Computed values

| Formula | Symmetry | System | Theory | Remark | Compression modulus [GPa] | observed |
|---|---|---|---|---|---|---|
| Al₃P₂As | No. 71 | - | GFN1-xTB (tight binding) | - | 88 | - |
| CaCo₅ | No. 191 | - | SevenNet-l3i5 (machine-learned potential) | - | 120 | - |
| TiFeCoAl | F-43m | - | MACE-MPA-0 (machine-learned potential) | - | 191 | - |
| HfIrAu | No. 63 | - | SevenNet-0 (machine-learned potential) | - | 179 | - |
| fluorite-type lanthanum dihydride | No. 225 | - | MACE-MPA-0 (machine-learned potential) | - | 74 | bulk modulus = 66.7 GPa (at room temperature, by high-pressure x-ray diffraction) |
| ZnPd₃ | No. 194 | using the MnPd₃ cell parameters | PBEsol | - | 172 | - |
| Ba₃GeAlSn₂ | No. 44 | - | HSE06 | - | 33 | - |
| Mn2AlPt | P4/mmm | - | r²SCAN | not the ground state | 148 | - |
| ScCuHfSe₄ | No. 74 | - | MACE-MPA-0+D3(BJ) (machine-learned potential) | - | 70 | - |
| Ge₄Sn₂SeTe₅ | No. 156 | - | MACE-MPA-0 (machine-learned potential) | - | 28 | - |
| NaYSSe | No. 160 | - | PBEsol | - | 45 | - |
| BaGeS₂O₈ | No. 166 | - | MACE-MPA-0 (machine-learned potential) | - | 54 | - |
| Pb₂SnS₃ | No. 59 | - | PBEsol | - | 54 | - |
| Ba₄HgPb₂ | No. 166 | using the Sr₄HgPb₂ cell parameters | PBEsol | - | 37 | - |
| HfPtSi | P-62m | - | PBEsol | - | 206 | - |
| Ba2PtCuSb2 | P-6m2 | - | MACE-MPA-0 (machine-learned potential) | - | 49 | - |
| MoCo₄Pt | No. 216 | - | EAM (force field) | - | 205 | - |
| C18H8Se4 | P21/c | - | rVV10 | - | 14 | - |
| Nb₆Cu₇ | No. 166 | - | PBEsol | - | 186 | - |
| KLuS₂ (potassium lutetium sulfide) | No. 166 | - | r²SCAN | - | 50 | - |
| Rn | No. 194 | - | r²SCAN+D3(BJ) | - | 3 | - |
| Ta₂CrMn | No. 225 | - | r²SCAN | - | 243 | - |
| Mo₄HfSiN₂ | No. 187 | - | SevenNet-0 (machine-learned potential) | - | 146 | - |
| ZrPdGe | No. 187 | - | PBEsol | - | 158 | - |